Calculated properties

Task: estimate the HSE06 hybrid DFT result for KRb3Cl4F4 [Amm2] (+5.4% shear strain between [001] and [100]).
Answer: mean distance to the nearest neighbour 2.420 Å, shortest distance from Cl to its first shell of neighbours 2.036 Å and longest distance from Cl to its first shell of neighbours 2.508 Å

Task: estimate the PET-OMAD-S (machine-learned potential) result for GaSb (gallium antimonide) [P42/mnm].
Answer: energy relative to the zinc blende structure 77.07 meV/atom

Task: estimate the GGA-PBEsol result for ZnIn3AsTe4 [P1] (remark: without LO-TO splitting).
Answer: highest zone-center phonon 221 cm-1

Task: estimate the PET-OMAD-S (machine-learned potential) result for KTaO3 (potassium tantalum oxide) [Amm2].
Answer: volume 13 Å³/atom
When KTaO3 (Pm-3m) is measured, the volume is 12.69 Å³/atom (298 K, diffraction).

Q: What does PET-OMAD-S (machine-learned potential) give for SbInSe3 [P21/m]?
A: The volume is 26 Å³/atom.

Q: What does r2SCAN+SOC give for MgLu2Ag [Fm-3m]?
A: The volume is 24 Å³/atom.

Task: estimate the r2SCAN meta-GGA result for SrOs2O6 [P-31m].
Answer: volume 14 Å³/atom

Q: What does r2SCAN meta-GGA give for MgZn2Be3As3H3 [R3]?
A: The volume is 13 Å³/atom.

Q: What does GGA-PBEsol give for CsAg2Br3 [Immm] (at the lattice parameters of CsAg2Cl3)?
A: The theoretical smallest direct gap is 2.017 eV.

Q: What does r2SCAN meta-GGA give for antiperovskite Co3ZnC (remark: doubtful)?
A: The volume is 11 Å³/atom.

Q: What does GGA-PBEsol give for AgAuSn [R-3m]?
A: The formation energy is -0.1 eV/atom.

Task: estimate the DFT-LDA result for wurtsalt ZnZrN2 ((0001) biaxial strain, ε = +3%).
Answer: energy relative to the unstrained cell 28.62 meV/atom and mean in-plane stress, positive in tension 12.38 GPa

Task: estimate the DFT-LDA result for ScCu2InO4 [P-3m1].
Answer: formation energy -2.0 eV/atom

Q: What does r2SCAN meta-GGA give for MgIn2SeS3 [P1] (ε = +3.6% along [100], all other strain components zero) (remark: without LO-TO splitting)?
A: The highest zone-center phonon is 330 cm-1.

Q: What does EAM (force field) give for MoSi2-type Au2Al [I4/mmm] (ε = +1.6% along [110], all other strain components zero) (remark: without LO-TO splitting)?
A: The highest zone-center phonon is 221 cm-1.

Task: estimate the DFT-LDA result for NaGaO2 (sodium gallate) [R-3m] ((0001) biaxial strain, ε = +3%).
Answer: static dielectric constant 12

Q: What does r2SCAN meta-GGA give for ordered In0.5Al0.5As0.25P0.75 [P-4m2]?
A: The shear modulus (Hill average) is 40.91 GPa, the Young's modulus (Hill average) is 104.0 GPa, the elastic constant C11 is 139.5 GPa, the elastic constant C12 is 30.92 GPa and the elastic constant C13 is 57.48 GPa.

Task: estimate the r2SCAN meta-GGA result for Ga3BP4 [Pmm2].
Answer: lattice constant a 3.672 Å, lattice constant b 7.390 Å, lattice constant c 5.265 Å, density 3.997 g/cm³ and mean distance to the nearest neighbour 2.176 Å

Task: estimate the HSE06 hybrid DFT result for MgAu2AgAl2 [P-3m1] (remark: doubtful: it includes the strain energy of another functional's geometry).
Answer: formation energy -0.4 eV/atom

Q: What does r2SCAN meta-GGA give for Ga3AsSb2 [P3m1]?
A: The lattice constant a is 4.233 Å, the lattice constant c is 10.37 Å, the density is 5.445 g/cm³, the mean distance to the nearest neighbour is 2.553 Å, the shortest distance from As to its first shell of neighbours is 2.458 Å and the longest distance from As to its first shell of neighbours is 2.555 Å.

Q: What does r2SCAN meta-GGA give for CsAcSeTe [R3m] (uniaxially strained by -1.6% along [0001])?
A: The lowest optical phonon at the zone centre (negative if imaginary) is 50.00 cm⁻¹.

Task: estimate the rVV10 result for GeIBr2 [C2/m] (at 4 GPa).
Answer: lowest optical phonon at the zone centre (negative if imaginary) 32.39 cm⁻¹

Q: What does v2-sregTM give for CrIr3 [Pm-3m] ((110) biaxial strain, ε = +0.75%)?
A: The density of states within about 0.2 eV of the Fermi level is 0.712 states/eV per atom, the mean Fermi velocity is 5.561 10⁵ m/s, the spin polarisation near the Fermi level is 42.97 % and the largest spin moment on one atom is 2.007 μB.

Task: estimate the DFT-LDA result for ordered Ta0.5Nb1.5CSe2 [Cm] (remark: doubtful: it includes the strain energy of another functional's geometry).
Answer: formation energy -0.9 eV/atom

Task: estimate the WC result for NaInSe2 [P-6m2].
Answer: theoretical band gap 0.0 eV

Q: What does LDA+SOC give for ordered Sc2Hf0.5Ti0.5In3 [I4/mmm]?
A: The magnetic moment is 0.0 μB/atom.

Task: estimate the HSE06 hybrid DFT result for NiSiP2 [C2].
Answer: theoretical band gap 0.0 eV

Q: What does PBEsol on HSE06 bands+SOC give for Al2BP2As [I-4m2]?
A: The electron mobility at 300 K (mean over directions) is 429.4 cm²/(V s), the electron mobility at 300 K (in the basal plane) is 598.3 cm²/(V s), the electron mobility at 300 K (along c) is 91.78 cm²/(V s), the electron mobility at 300 K (in the strained plane, on average) is 598.3 cm²/(V s), the electron mobility at 300 K (normal to the strained plane) is 91.78 cm²/(V s) and the hole mobility at 300 K (mean over directions) is 428.9 cm²/(V s).

Task: estimate the r2SCAN meta-GGA result for c-boron nitride (uniaxially strained by -1% along [111]).
Answer: energy relative to the unstrained cell 2.003 meV/atom and uniaxial stress, positive in tension -10.33 GPa

Task: estimate the HSE06 hybrid DFT result for Ba3ZnN2O [P4/mmm].
Answer: theoretical band gap 1.3 eV

Task: estimate the GGA-PBEsol result for NaLuRuH6 [F-43m] (remark: without LO-TO splitting).
Answer: highest zone-center phonon 1867 cm-1

Task: estimate the DFT-LDA result for 4H-elemental silver [P63/mmc].
Answer: lowest optical phonon at the zone centre (negative if imaginary) 54.11 cm⁻¹